{"formula": "BaAl2HfO6", "sg": "#155", "xc": "PBEsol+U", "volume [A^3/atom]": 10.7}
{"formula": "Rh2NiAgAl12", "sg": "#139", "case": "at 4 GPa", "xc": "MACE-MPA-0 (machine-learned potential)", "volume [A^3/atom]": 14.9}
{"formula": "ordered AlP0.4As0.4Sb0.2", "sg": "#119", "xc": "PBEsol", "volume [A^3/atom]": 23.0}
{"formula": "Mg2AsI", "sg": "R3m", "case": "-1.5% uniaxial strain along [11-20]", "xc": "PBEsol", "volume [A^3/atom]": 31.1}
{"formula": "6H-SiC", "sg": "P63mc", "case": "+1.2% biaxial strain in the (11-20) plane", "xc": "Tersoff (force field)", "volume [A^3/atom]": 10.6, "experimental value": "unstrained SiC (6-layer polytype, P63mc): volume 10.36 Å³/atom (diffraction)"}
{"formula": "CrCl2", "sg": "#34", "case": "-1.6% biaxial strain in the (001) plane", "xc": "PBEsol", "volume [A^3/atom]": 21.0, "experimental value": "unstrained CrCl2 (Pnnm): volume 23.00 Å³/atom (diffraction)"}
{"formula": "ZrS", "sg": "P4/nmm", "case": "-2.25% biaxial strain in the (001) plane", "xc": "LDA", "volume [A^3/atom]": 16.7, "experimental value": "unstrained ZrS (P4/nmm): volume 19.88 Å³/atom (diffraction)"}
{"formula": "HgZnS2", "sg": "P3m1", "case": "-3% uniaxial strain along [11-20]", "xc": "Stillinger-Weber (force field)", "volume [A^3/atom]": 22.1}
{"formula": "CdSn2O3", "sg": "#11", "xc": "PBE", "volume [A^3/atom]": 19.5}
{"formula": "TiMo2Si6", "sg": "#21", "xc": "LDA", "volume [A^3/atom]": 13.2}
{"formula": "WMoB4", "sg": "R-3m", "xc": "PBEsol", "volume [A^3/atom]": 9.0}
{"formula": "CsCl-type YZn", "xc": "r²SCAN", "volume [A^3/atom]": 22.6, "experimental value": "volume 22.56 Å³/atom (diffraction)"}
{"formula": "Mo5Cr2", "sg": "Fmmm", "case": "+1% biaxial strain in the (001) plane", "xc": "PBEsol", "volume [A^3/atom]": 14.4}
{"formula": "Gd2ScAlO6", "sg": "P4/mmm", "xc": "MACE-MPA-0 (machine-learned potential)", "volume [A^3/atom]": 11.8}
{"formula": "L10 AuCu", "sg": "P4/mmm", "case": "-1% biaxial strain in the (001) plane", "xc": "LDA", "volume [A^3/atom]": 13.7, "experimental value": "unstrained AuCu (P4/mmm): volume 14.39 Å³/atom (diffraction)"}
{"formula": "NaMgAs", "sg": "#129", "case": "-0.75% biaxial strain in the (001) plane", "xc": "optB86b-vdW", "volume [A^3/atom]": 22.6, "experimental value": "unstrained NaMgAs (P4/nmm): volume 23.18 Å³/atom (diffraction)"}
{"formula": "K2NiF4-type Sr2TiO4", "xc": "PBEsol", "volume [A^3/atom]": 13.5, "experimental value": "volume 13.58 Å³/atom (diffraction)"}
{"formula": "NbSeTe", "sg": "#186", "xc": "r2SCAN+rVV10", "volume [A^3/atom]": 25.0}
{"formula": "SnBi2Se4", "sg": "#69", "xc": "GFN1-xTB (tight binding)", "volume [A^3/atom]": 25.3}
{"formula": "MgZn3Se4", "sg": "R3m", "xc": "LDA", "volume [A^3/atom]": 22.8}
{"formula": "c-BN", "case": "-2% biaxial strain in the (001) plane", "xc": "PBE", "volume [A^3/atom]": 5.8, "experimental value": "unstrained BN (F-43m): volume 5.91 Å³/atom (diffraction)"}
{"formula": "AlBP2", "sg": "C2/m", "xc": "LDA", "volume [A^3/atom]": 15.2}
{"formula": "LuGa3O6", "sg": "#8", "case": "-1.2% biaxial strain in the (010) plane", "xc": "PBE", "volume [A^3/atom]": 11.9}
{"formula": "cubic SrTiO3", "case": "-2% uniaxial strain along [110]", "xc": "PET-MAD-S 1.6 (machine-learned potential)", "volume [A^3/atom]": 11.8, "experimental value": "unstrained SrTiO3 (Pm-3m): volume 11.91 Å³/atom (diffraction)"}